DFT results

r2SCAN run on Ba-Pb compound BaPb3 (R-3m), (0001)-oriented surface, 5.7 Å film finished: surface energy = 0.34 J/m2
SevenNet-0 (machine-learned potential) run on zinc indium aluminum oxide (Zn2In3AlO8) (R-3m), neutral Zn vacancy defect (VZn), 28-atom cell, from the pure elements finished: formation energy = 5.61 eV
HSE06 run on CuB2SnO6 (P-1) finished: theoretical gap between filled and empty levels = 3.891 eV, largest spin moment on one atom = 0.790 μB
r2SCAN+D3(BJ) run on V4C2Si (Cmcm), neutral C vacancy defect (Va_{C}), 42-atom cell, from the pure elements (remark: doubtful: it includes the strain energy of another functional's geometry) finished: formation energy = 1.97 eV
HSE12s run on PbRaTeO6 (P312), (11-20)-oriented surface, 8.3 Å film finished: theoretical smallest direct gap = 3.375 eV
PBEsol run on Sr-Mg-Sn compound Sr2Mg6Sn3 (P-62m) finished: volume = 27.5 Å³/atom
optB88-vdW run on Y2CI2 (P-3m1) finished: hole mass (harmonic mean over directions) = 0.471 m_e
PET-OMat-S (machine-learned potential) run on hafnium titanium vanadium nitride (HfTi3VN5) (R3m), vanadium-site Mn (Mn_{V}), 1 in 4 finished: substitution energy = 1.51 eV
PBEsol run on Rh-Ni-Au-In compound RhNiAuIn (F-43m), neutral Au vacancy defect (VAu), 32-atom cell finished: density of states within about 0.4 eV of the Fermi level = 0.794 states/eV per atom
HSEsol run on NiAs-type barium oxide, (11-20)-oriented surface, 3.7 Å film finished: theoretical band gap = 2.11 eV; vs experiment: bulk BaO (Fm-3m): band gap = 3.95 eV
vdW-DF2 run on Ag3PSe4 (P-43n), neutral P vacancy, 32-atom cell, from the pure elements (remark: doubtful: it includes the strain energy of another functional's geometry) finished: formation energy = 1.00 eV
LDA run on Sc-Ni-Al compound ScNiAl4 (P2_1/m), (110)-oriented surface, 11.4 Å film finished: density of states within about 0.2 eV of the Fermi level = 0.469 states/eV per atom
vdW-DF3-opt1 run on Ba-Mg-Pt-Au compound BaMg2PtAu (I4mm), (100)-oriented surface, 8.7 Å film (remark: doubtful: it includes the strain energy of another functional's geometry) finished: surface energy = 0.95 J/m2
HSE06 run on ScLaO2Se (Cmcm) finished: formation energy = -3.21 eV/atom
HSE06 run on Ca-Ru-Sn compound CaRu4Sn6 (I-42m) finished: density of states within about 0.4 eV of the Fermi level = 0.434 states/eV per atom
HSE06 run on francium astatide (Pm-3m), (110)-oriented surface, 16.5 Å film finished: theoretical band gap = 3.25 eV
HISS run on potassium gold chloride (K5AuCl4) (C2/m) finished: theoretical widest gap near the Fermi level = 3.999 eV, theoretical gap between filled and empty levels = 3.999 eV
PET-OMAD-S+D3(BJ) (machine-learned potential) run on hafnium tin sulfide (Hf2Sn3S10) (P-3m1), neutral S vacancy defect (VS) (site 5 of 5), 45-atom cell, from the pure elements finished: formation energy = 1.98 eV
r2SCAN+rVV10 run on Mn-Fe-Ga compound MnFe14Ga (Cmmm), neutral Fe vacancy defect (VFe) (site 6 of 6), 32-atom cell finished: density of states within about 0.4 eV of the Fermi level = 0.730 states/eV per atom, spin polarisation near the Fermi level = -54.52 %, net spin moment of the cell = 77.7 μB, largest spin moment on one atom = 3.449 μB
r2SCAN run on vanadium oxytrifluoride, nanosheet finished: electron affinity = 6.38 eV
r2SCAN run on L12 Co3Ti (remark: doubtful) finished: density of states within about 0.4 eV of the Fermi level = 0.747 states/eV per atom, spin polarisation near the Fermi level = -89.70 %, largest spin moment on one atom = 1.281 μB
r2SCAN run on Mg-Sc-Ni compound MgScNi4 (F-43m), neutral Mg vacancy defect (VMg), 24-atom cell, from the pure elements finished: formation energy = 1.87 eV
LDA run on titanium niobium carbide (TiNb5C3) (R3) finished: density of states within about 0.4 eV of the Fermi level = 0.629 states/eV per atom
r2SCAN run on anatase titanium dioxide finished: volume = 11.4 Å³/atom; vs experiment: volume = 12.01 Å³/atom (diffraction)
LDA run on Ba2HfO4 (I4/mmm), (001) surface, 6.7 Å film (remark: doubtful: it includes the strain energy of another functional's geometry) finished: surface energy = 0.80 J/m2
SOGGA run on Nb20LiGa15 (Amm2) finished: density of states within about 0.4 eV of the Fermi level = 0.542 states/eV per atom
PBEsol run on HfTi2CrC4 (P-1), O substituting for C (next to 2 Cr, 1 Hf and 3 Ti), 1 in 16 finished: lattice constant a = 3.065 Å, lattice constant b = 5.274 Å, lattice constant c = 5.324 Å, mean distance from the doped site to its 6 nearest neighbours = 2.266 Å, change in volume per atom = 0.591 %
r2SCAN run on Hf3C2Si (P6_3/mmc), neutral Si vacancy defect (VSi), 36-atom cell finished: mean outward shift of the defect site's first shell of neighbours = -0.024 Å, largest shift of a host atom = 0.076 Å
r2SCAN run on Ga7N2P3As2 (P1) finished: lattice constant a = 3.715 Å, lattice constant b = 6.424 Å, lattice constant c = 11.04 Å
r2SCAN+SOC run on Ta4N5 (I4/m), (100) surface, 13.6 Å film (remark: doubtful: it includes the strain energy of another functional's geometry) finished: surface energy = 2.29 J/m2
r2SCAN run on Y-Pd-Au-Al compound Y2PdAu3Al4 (P-4m2), Pd-site Pt (PtPd), 1 in 4 finished: substitution energy = -0.51 eV
PBEsol run on Zr5CoPb3 (P63/mcm), Ni substituting for Co, 1 in 4 finished: substitution energy = -0.18 eV